Simulation summary

| crystal | space group | theory | mean atomic volume [A^3/atom] | measured |
|---|---|---|---|---|
| Ca3(PO4)2 | R-3m | r2SCAN+rVV10 | 11.2 | volume 11.42 Å³/atom (diffraction) |
| CsTaNbS₄ | Pmm2 | r²SCAN | 24.8 | - |
| BiSCl (bismuth sulfochloride) | P2₁/m | r2SCAN+rVV10 | 26.2 | BiSCl (Pnma): volume 25.79 Å³/atom (diffraction) |
| CsBaInTe₃ | P2₁/m | LDA | 40.7 | - |
| TlCdBr3 | Pnma | r2SCAN+rVV10 | 29.4 | volume 29.86 Å³/atom (diffraction) |
| Ni₆SbTe₂ | I4mm | PBEsol | 14.8 | - |
| CsPaO₃ | Pm3̄m | r²SCAN | 17.4 | - |
| CaRh₃ | R3̄m | r²SCAN | 17.2 | - |